DFT results

With GGA-PBE, we obtain for a sheet of Ge2Bi3SbTe8 (+3% biaxial strain in its plane) a theoretical smallest direct gap of 0.935 eV.

Calculations on Zn3CdMg2O6 (space group R3) with HSE yield a theoretical smallest direct gap of 2.938 eV.

Calculations on SnHfSSe3 (space group P3m1) with GW (G₀W₀@LDA) yield a theoretical smallest direct gap of 1.607 eV.

With LDA, we obtain for Ti3Sr2BaO9 (space group P4/mmm) a theoretical smallest direct gap of 2.032 eV.

With PBEsol+D3, we obtain for CdMgGeSiO6 (space group R3) ((0001) biaxial strain, ε∥ = +3%, ε⊥ = 0) a theoretical smallest direct gap of 2.736 eV.

Calculations on HgZn3S3Se (space group Pm) with GGA-PBE yield a theoretical smallest direct gap of 0.807 eV.

Calculations on vacancy-ordered double perovskite SnCs2Cl6 ((110) in-plane biaxial strain of -3%) with HSE06@PBE yield a theoretical smallest direct gap of 3.883 eV. Experiment gives unstrained SnCs2Cl6 (cubic vacancy-ordered double perovskite, Fm-3m) an optical gap of 3.97 eV (powder, UV-visible reflectance/absorption).

With HSE06@PBE, we obtain for β-quartz SiO2 ((11-20) in-plane biaxial strain of +1.6%) a theoretical smallest direct gap of 7.431 eV. Experimentally, unstrained SiO2 (P42/mnm) has an optical gap of 8.75 eV (single crystal, 290 K, optical absorption threshold).

Calculations on Al2PAs (space group R3m) ((0001) biaxial strain, ε∥ = +2.4%, ε⊥ = 0) with WC yield a theoretical smallest direct gap of 1.802 eV.

Calculations on rhombohedral MoS2 (strained +0.75% in shear between [0001] and [11-20]) with HSE06@PBE yield a theoretical smallest direct gap of 2.275 eV.

With LDA, we obtain for Ruddlesden-Popper SnSr2O4 (space group I4/mmm) a theoretical smallest direct gap of 3.212 eV. In experiments on SnSr2O4 (Cmce), the optical gap is 4.6 eV (roughly, at an unstated temperature, by optical absorption).

With GGA-PBEsol, we obtain for Y3Sc2InN6 (space group Cm) a theoretical smallest direct gap of 0.522 eV.

Calculations on Cs2HfI6 (space group Fm-3m) with GLLB-SC yield a theoretical smallest direct gap of 3.655 eV.

Calculations on AlGa2P3 (space group P3m1) ((0001) in-plane biaxial strain of +1.2%) with PBE0@PBE yield a theoretical smallest direct gap of 2.990 eV.

Calculations on Zn3HgTe4 (space group P3m1) ((11-20) biaxial strain, ε∥ = +3%, ε⊥ = 0) with GGA-PBEsol (remark: doubtful: the gap is so narrow that the bands may be crossed or inverted) yield a theoretical smallest direct gap of 0.054 eV.

With HSE, we obtain for half-Heusler BiNiY (space group F-43m) ((001) in-plane biaxial strain of +1.5%) a theoretical smallest direct gap of 1.172 eV.

Calculations on MoWS2Se2 (space group Cm) ((100) in-plane biaxial strain of +1%) with PBE+rVV10L yield a theoretical smallest direct gap of 0.972 eV. Experimentally, MoWS2Se2 (alloy, P63/mmc) has an optical gap of 1.74 eV (nanostructure, UV-Vis absorbance).

With GGA-PBE, we obtain for HfZrO4 (space group R-3m) a theoretical smallest direct gap of 3.713 eV.

With HSE06@PBE, we obtain for Ga2AlAs3 (space group I-4m2) (+1% biaxial strain in the (001) plane) a theoretical smallest direct gap of 1.155 eV.

Calculations on HgMgSe2 (space group P6_3mc) with LDA (remark: doubtful: the gap is so narrow that the bands may be crossed or inverted) yield a theoretical smallest direct gap of 0.143 eV.

Calculations on GeSi2 (space group C2/m) (+3% uniaxial strain along [100]) with GGA-PBE yield a theoretical smallest direct gap of 0.259 eV.

With GGA-PBE, we obtain for 10H-ZnS ((0001) biaxial strain, ε∥ = +1.6%, ε⊥ = 0) a theoretical smallest direct gap of 1.855 eV. In the lab, unstrained ZnS (zincblende, F-43m) shows a band gap of 3.7 eV (300 K).

Calculations on ZnMgSiGeO6 (space group R3) with GGA-PBE yield a theoretical smallest direct gap of 3.439 eV.

With PBE0@PBE, we obtain for AlGa2InO6 (space group R3) ([1-100] axis strained uniaxially by +3%) a theoretical smallest direct gap of 5.027 eV.